DFT results

According to hybrid DFT (HSE06), orthorhombic Sc2O3 in Pbca, orthorhombic ((100)-plane biaxial strain: +2.4%) has an average electron effective mass of 2.36 m0. At the TPSS level, cubic MoCo in Pm-3m, cubic (same cell size and shape as TiCo) shows a density of states within about 0.2 eV of the Fermi energy of 1.093 states/eV per atom, an average electron speed at the Fermi level of 4.237 10⁵ m/s, a spin polarisation near the Fermi level of -2.46 % and a largest on-site spin moment of 1.566 μB. According to rev-vdW-DF2, a sheet of AlSe (-1% biaxial strain in its plane) has an ionisation energy of 6.15 eV. According to PET-OMat-S (machine-learned potential), orthorhombic Mn3Al2Si in Cmmm, orthorhombic has a lowest zone-centre optic mode frequency (negative when imaginary) of 192.6 cm-1. According to HSE12, Hf2Zr2S7Se in P3m1 has a theoretical bandgap energy of 1.42 eV. At the hybrid DFT (HSE06) level, Ba2GaO3Br in P4/nmm (at 9 GPa) shows an average electron effective mass of 0.41 m0. At the SevenNet-0+D3(BJ) (machine-learned potential) level, monoclinic La3CuO6 in P2/m, monoclinic shows a modulus of rigidity (Hill average) of 44.59 GPa, a VRH-averaged elastic modulus E of 118.5 GPa, a Poisson's ratio νH in the Hill approximation of 0.329, a polycrystalline longitudinal sound velocity of 5.181 km/s, a speed of sound (shear waves, polycrystal) of 2.616 km/s and a Debye temperature from elastic constants of 356.6 K. In experiments on unstrained In2Ge2O7 (C2/m), the band gap is 4.43 eV. At the hybrid DFT (HSE06) level, cubic In2Ge2O7 in Fd-3m, cubic (biaxially strained by +1.5% in the (111) plane, cell otherwise fixed) shows a theoretical lowest direct bandgap of 2.892 eV, a strain energy Es of 6.604 meV/atom and a direction-averaged in-plane stress σip (positive for tension) of 6.993 GPa. Experimentally, Tl2O (R-3m) has a volume of 22.51 Å³/atom (diffraction). According to r2SCAN+D3(BJ), rhombohedral Tl2O in R-3m, rhombohedral has an average volume per atom of 22.9 Å³ per atom. At the AM05 level, cubic Ba6MgPbO2 in Fm-3m, cubic ((001)-plane biaxial strain: -1%) shows a density of states within about 0.2 eV of the Fermi energy of 0.972 states/eV per atom. According to r2SCAN+D3(BJ)-ATM, triclinic C6H11NSe5 in P1, triclinic (remark: doubtful) has a hole eff. mass (directional harmonic avg.) of 3.580 m0. According to MACE-MPA-0 (machine-learned potential), orthorhombic MnFeCoNi5 in Amm2, orthorhombic has an E_f of -0.09 eV/atom. At the hybrid DFT (HSE06) level, rhombohedral Zn2HfSiO6 in R3, rhombohedral (remark: doubtful: two programs disagree under PBEsol) shows a bulk modulus B of 228 GPa. At the PET-OMat-S (machine-learned potential) level, tetragonal ScRh2CuB in P4/mmm, tetragonal shows a bulk modulus B of 169 GPa. According to DFT (r2SCAN), orthorhombic Ca2Bi2S7 in Imma, orthorhombic has an average volume per atom of 25.2 Å³ per atom. At the DFT-PBEsol level, Sn7Ga2O6 in C2/m shows an E_f of -0.88 eV/atom.